Computed values

When YCuZnGa$_2$ [I4mm, no. 107] is calculated with r²SCAN, the volume is 17.4 Å³/atom. When PdAs$_2$F$_{12}$ [P$\bar{1}$, no. 2] is calculated with r²SCAN+rVV10, the volume is 12.5 Å³/atom. Experimentally, unstrained Bi2WO6 (Pca21) has a volume of 13.53 Å³/atom (296 K, diffraction). When BWO [Aea2, no. 41] (+2% biaxial strain in the (100) plane) is calculated with HSE, the volume is 14.6 Å³/atom. When PtPdLiGa [P4mm, no. 99] is calculated with vdW-DF2, the volume is 15.6 Å³/atom. When YSc$_7$N$_8$ [R$\bar{3}$m, no. 166] is calculated with SevenNet-0 (machine-learned potential), the volume is 11.9 Å³/atom. We ran CHGNet 0.3.0 (machine-learned potential) on Al2W3O12 [Pbcn] and found that its volume is 16.4 Å³/atom. When HgGa$_4$As$_4$S [R3m, no. 160] (+2.4% biaxial strain in the (10-10) plane) is calculated with HSE, the volume is 24.2 Å³/atom. When BaAuRhP$_2$ [I$\bar{4}$m2, no. 119] is calculated with r²SCAN, the volume is 21.4 Å³/atom. We ran PET-OMAD-S (machine-learned potential) on C54 RuAl$_2$ and found that its volume is 13.7 Å³/atom. We ran r²SCAN on TiNi$_2$Si$_3$ [R3m, no. 160] and found that its volume is 13.6 Å³/atom. We ran r²SCAN on Zr$_2$Ag$_2$In$_3$Sn [Fmmm, no. 69] and found that its volume is 20.8 Å³/atom. As measured, unstrained Zr5Te4 (I4/m) has a volume of 24.74 Å³/atom (293 K, diffraction). When Zr$_5$Te$_4$ [I4/m, no. 87] (-4.5% biaxial strain in the (001) plane) is calculated with r²SCAN, the volume is 24.1 Å³/atom. Experiment gives C20H17ClN2O4 (P1) at ambient pressure a volume of 10.29 Å³/atom (296 K, diffraction). When C$_{20}$H$_{17}$ClN$_2$O$_4$ [P1, no. 1] (at 8 GPa) is calculated with rVV10, the volume is 7.6 Å³/atom. When unstrained TiRuSi (Ima2) is measured, the volume is 14.16 Å³/atom (diffraction). We ran GGA-PBEsol on TiRuSi [Pnma] (-1% uniaxial strain along [010]) and found that its volume is 14.1 Å³/atom. When Co$_2$ZrSi$_2$ [I4/mmm, no. 139] is calculated with r²SCAN, the volume is 13.3 Å³/atom. We ran GGA-PBEsol on ZrPd$_2$Cu [I4/mmm, no. 139] and found that its volume is 15.2 Å³/atom.